First-principles data

HSE06 run on Al4 As5 Bi1 In2 [P3m1], -1.5% biaxial strain in the (0001) plane finished: a-axis lattice constant = 4.115 angstrom, c lattice constant = 20.84 angstrom, mass per unit volume = 5.006 g/cm^3, mean distance to the closest neighbouring atom = 2.503 angstrom, shortest Bi–neighbor distance in the first coordination shell = 2.631 angstrom, longest Bi–neighbour distance in the first coordination sphere = 2.724 angstrom
HSE06 run on Ga2 O8 Sb1 Ta1 [Cmmm], at 6 GPa finished: a-axis lattice constant = 6.368 angstrom, lattice parameter b = 6.538 angstrom, c lattice constant = 6.085 angstrom, mass per unit volume = 7.473 g/cm^3, mean distance to the closest neighbouring atom = 1.960 angstrom, shortest Ga–neighbor distance in the first coordination shell = 1.960 angstrom
rVV10 run on C6 F8 O4 [P-1], at 4.5 GPa finished: a-axis lattice constant = 4.210 angstrom, c lattice constant = 9.085 angstrom, mass per unit volume = 2.686 g/cm^3, mean distance to the closest neighbouring atom = 1.316 angstrom, shortest C–neighbor distance in the first coordination shell = 1.202 angstrom, longest C–neighbour distance in the first coordination sphere = 1.474 angstrom
r2SCAN run on Br3 Cl4 Cs4 I1 Pb2 [Amm2] finished: a-axis lattice constant = 8.011 angstrom, lattice parameter b = 8.011 angstrom, c lattice constant = 18.44 angstrom, mass per unit volume = 4.082 g/cm^3, mean distance to the closest neighbouring atom = 3.133 angstrom
r2SCAN run on Cd5 S1 Te5 Zn1 [P3m1] finished: a-axis lattice constant = 4.496 angstrom, c lattice constant = 22.20 angstrom, mass per unit volume = 5.543 g/cm^3, mean distance to the closest neighbouring atom = 2.717 angstrom
PBEsol run on Sn2Te2Se [Cmc21], -1.5% uniaxial strain along [100] finished: a-axis lattice constant = 4.083 angstrom, lattice parameter b = 23.81 angstrom, c lattice constant = 5.957 angstrom, mass per unit volume = 6.557 g/cm^3, mean distance to the closest neighbouring atom = 2.907 angstrom, shortest Se–neighbor distance in the first coordination shell = 2.788 angstrom
r2SCAN run on Mo1 Nb1 W3 [Fmm2], +2% uniaxial strain along [010] finished: a-axis lattice constant = 3.171 angstrom, lattice parameter b = 4.599 angstrom, c lattice constant = 22.45 angstrom, mass per unit volume = 15.02 g/cm^3, mean distance to the closest neighbouring atom = 2.727 angstrom, shortest Mo–neighbor distance in the first coordination shell = 2.707 angstrom
r2SCAN run on Ti3Mo5 [P4/mmm] finished: a-axis lattice constant = 3.142 angstrom, c lattice constant = 12.71 angstrom, mass per unit volume = 8.252 g/cm^3, mean distance to the closest neighbouring atom = 2.694 angstrom
r2SCAN run on NbPt3 [Pmmn], +0.5% biaxial strain in the (001) plane finished: a-axis lattice constant = 4.613 angstrom, lattice parameter b = 5.600 angstrom, c lattice constant = 4.877 angstrom, mass per unit volume = 17.87 g/cm^3, mean distance to the closest neighbouring atom = 2.782 angstrom, shortest Pt–neighbor distance in the first coordination shell = 2.782 angstrom [measured: NbPt3 (Pmmn): a = 4.564, b = 5.534 Å (cell quoted from ICSD 645212, on the paper's own axes)]
r2SCAN run on La3 N6 Ni2 [I4/mmm], at 3 GPa finished: a-axis lattice constant = 3.789 angstrom, c lattice constant = 20.05 angstrom, mass per unit volume = 7.130 g/cm^3, mean distance to the closest neighbouring atom = 2.052 angstrom, shortest La–neighbor distance in the first coordination shell = 2.437 angstrom, longest La–neighbour distance in the first coordination sphere = 2.698 angstrom
PBEsol run on TeS [P1], at 1 GPa finished: a-axis lattice constant = 3.981 angstrom, lattice parameter b = 4.069 angstrom, c lattice constant = 10.51 angstrom, mass per unit volume = 5.329 g/cm^3, mean distance to the closest neighbouring atom = 2.393 angstrom, longest S–neighbour distance in the first coordination sphere = 2.552 angstrom
HSE06 run on Al8 As1 N4 P3 [Cm], +2.25% uniaxial strain along [010] finished: a-axis lattice constant = 11.06 angstrom, lattice parameter b = 7.018 angstrom, c lattice constant = 8.283 angstrom, mass per unit volume = 3.049 g/cm^3, mean distance to the closest neighbouring atom = 2.020 angstrom, shortest N–neighbor distance in the first coordination shell = 1.902 angstrom
r2SCAN+D3(BJ) run on O1 S8 [Pca21], at 2 GPa finished: a-axis lattice constant = 12.66 angstrom, lattice parameter b = 7.752 angstrom, c lattice constant = 7.556 angstrom, mass per unit volume = 2.441 g/cm^3, mean distance to the closest neighbouring atom = 1.889 angstrom, shortest S–neighbor distance in the first coordination shell = 1.481 angstrom [measured: O1 S8 (Pca21): a = 13.197, b = 7.973, c = 8.096 Å (diffraction, on the paper's own axes); O1 S8 (Pca21) at ambient pressure: density 2.13 g/cm³]
r2SCAN run on Hf1 In1 Zr6 [Amm2], -0.8% uniaxial strain along [001] finished: a-axis lattice constant = 8.970 angstrom, lattice parameter b = 6.410 angstrom, c lattice constant = 19.04 angstrom, mass per unit volume = 7.651 g/cm^3, mean distance to the closest neighbouring atom = 3.137 angstrom, shortest Zr–neighbor distance in the first coordination shell = 3.092 angstrom
HSE06 run on Al1 Ga1 In2 Se6 [P1], +2.25% uniaxial strain along [001] finished: a-axis lattice constant = 6.967 angstrom, lattice parameter b = 6.982 angstrom, c lattice constant = 7.165 angstrom, mass per unit volume = 4.737 g/cm^3, mean distance to the closest neighbouring atom = 2.415 angstrom, shortest Se–neighbor distance in the first coordination shell = 2.323 angstrom
r2SCAN run on Au1 Sn2 Sr1 [Cmcm], -1% uniaxial strain along [100] finished: a-axis lattice constant = 4.661 angstrom, lattice parameter b = 20.30 angstrom, c lattice constant = 4.660 angstrom, mass per unit volume = 7.864 g/cm^3, mean distance to the closest neighbouring atom = 2.928 angstrom, shortest Au–neighbor distance in the first coordination shell = 2.674 angstrom